Calculated properties

* Ti2NbRu4Al (#166): PET-OMat-S (machine-learned potential) (remark: without LO-TO splitting) highest Γ-point phonon frequency 299 cm⁻¹
* AlB3N2As2 (#160): PET-OMat-S (machine-learned potential) (remark: without LO-TO splitting) highest Γ-point phonon frequency 1017 cm⁻¹
* matlockite-type SrFBr (#129), shear strain of +1.8% between the [001] and [110] directions: GGA-PBEsol (remark: without LO-TO splitting) highest Γ-point phonon frequency 289 cm⁻¹
* CaF2-type nickel disilicide: SevenNet-0 (machine-learned potential) (remark: without LO-TO splitting) highest Γ-point phonon frequency 308 cm⁻¹
* cotunnite-type calcium dihydride, (010) biaxial strain, ε = -2.4%: GGA-PBE (remark: without LO-TO splitting) highest Γ-point phonon frequency 1151 cm⁻¹
* WNbMo2 (#225): MACE-MPA-0 (machine-learned potential) (remark: without LO-TO splitting) highest Γ-point phonon frequency 237 cm⁻¹
* L10 NiFe (P4/mmm), at 1.5 GPa: MACE-MPA-0 (machine-learned potential) (remark: without LO-TO splitting) highest Γ-point phonon frequency 256 cm⁻¹
* GeSi7 (P-43m): PET-OMat-S (machine-learned potential) (remark: without LO-TO splitting) highest Γ-point phonon frequency 494 cm⁻¹
* SnGeSSe (#160): vdW-DF-cx (remark: doubtful: it relaxed to a cell whose proportions differ from the given one's by over 8%; without LO-TO splitting) highest Γ-point phonon frequency 204 cm⁻¹
* dhcp aluminium, at 1.5 GPa: LDA (remark: without LO-TO splitting) highest Γ-point phonon frequency 329 cm⁻¹
* Ga7AlP3As5 (Pm): PET-OMAD-S (machine-learned potential) (remark: without LO-TO splitting) highest Γ-point phonon frequency 421 cm⁻¹
* Ta2SiGe (#25), uniaxial [010] strain of +1.5%, laterally clamped: r²SCAN (remark: without LO-TO splitting) highest Γ-point phonon frequency 354 cm⁻¹
* Mg2Zn3S4Se (#160): r²SCAN (remark: without LO-TO splitting) highest Γ-point phonon frequency 408 cm⁻¹
* HfSiC2 (#160): PET-OMat-S (machine-learned potential) (remark: without LO-TO splitting) highest Γ-point phonon frequency 762 cm⁻¹
* Cr2Tl (#139): GGA-PBEsol (remark: without LO-TO splitting) highest Γ-point phonon frequency 333 cm⁻¹
* alpha-quartz SiO2 (P3121), +2% uniaxial strain along [0001]: GGA-PBEsol (remark: without LO-TO splitting) highest Γ-point phonon frequency 1146 cm⁻¹ [lab value: unstrained SiO2 (P3221): highest zone-centre phonon = 1157 cm⁻¹ (1.5 K, infrared reflectivity fit)]